boron nitride (P-6m2) by rev-vdW-DF2 (remark: without LO-TO splitting) → highest phonon wavenumber at q = 0 (without LO–TO splitting) 1345 cm^-1 [expt.: BN (hexagonal, AA' stacking, P63/mmc): highest zone-centre phonon = 1366 cm⁻¹ (Raman spectroscopy)]
B33 HfPt by LDA (VWN) → DOS within ~0.2 eV of EF 0.453 states/eV per atom, average band velocity magnitude at EF 4.316 10⁵ m/s
ScGe2GaTe5 (P3m1), ε_biax = -1% in the (0001) plane by DFT (LDA) → DOS within ~0.2 eV of EF 0.399 states/eV per atom
niobium pentafluoride (I4/m) by PET-OMat-S+D3(BJ) (machine-learned potential) → bulk elastic modulus 22 GPa
InGa5N6 (Cm), biaxially strained by +1% in the (001) plane, cell otherwise fixed by GFN1-xTB (tight binding) → total energy per atom referenced to zero strain 1.839 meV atom⁻¹, mean in-plane stress σ∥ (positive = tensile) 2.102 GPa
ZB gallium arsenide, uniaxial ε_[111] = -4.5%, ε⊥ = 0 by GFN1-xTB (tight binding) → total energy per atom referenced to zero strain 16.38 meV atom⁻¹, axial stress under uniaxial loading (tensile positive) -5.165 GPa
rhodochrosite (manganese carbonate) (R-3c), ε_biax = +1% in the (10-10) plane by DFT (r2SCAN) → magnetic moment per atom 0.00 μ_B/atom
RbKMg2F6 (P4/mmm), -2.4% biaxial strain in the (001) plane by PET-OMat-S (machine-learned potential) → total energy per atom referenced to zero strain 6.851 meV atom⁻¹, mean in-plane stress σ∥ (positive = tensile) -3.517 GPa
Ti2CuAl (Cmmm), 6 GPa by optB88-vdW → DOS within ~0.2 eV of EF 1.031 states/eV per atom, average band velocity magnitude at EF 3.055 10⁵ m/s
Li2SrTa2S7 (I4/mmm) by DFT (LDA) (remark: doubtful: it includes the strain energy of another functional's geometry) → formation energy -1.24 eV per atom
MnPd2 (Pnma), uniaxial ε_[001] = +1.5%, ε⊥ = 0 by CHGNet 0.3.0 (machine-learned potential) (remark: doubtful: it relaxed to a cell whose proportions differ from the given one's by over 8%) → total energy per atom referenced to zero strain 1.280 meV atom⁻¹, axial stress under uniaxial loading (tensile positive) 1.966 GPa
Na2ReMoO6 (R-3), applied [1-100]–[0001] shear of +2.4% by vdW-DF-cx → calculated VBM–CBM gap 0.00 eV
CsRbI2 (P4/mmm) by DFT-PBEsol (remark: doubtful) → directional harmonic mean hole mass ⟨1/mh*⟩⁻¹ 1.065 m_e
stage-1 potassium graphite by PET-OMAD-S (machine-learned potential) → volume per atom 12.4 Å^3/atom
Ca3SiS (P3m1), 2 GPa by HSE06@PBE → calculated VBM–CBM gap 1.48 eV
TiVO4 (P2_1/c), ε_biax = +1% in the (001) plane by DFT (r2SCAN) (remark: doubtful) → DOS within ~0.4 eV of EF 0.342 states/eV per atom, spin polarization near EF 97.67 %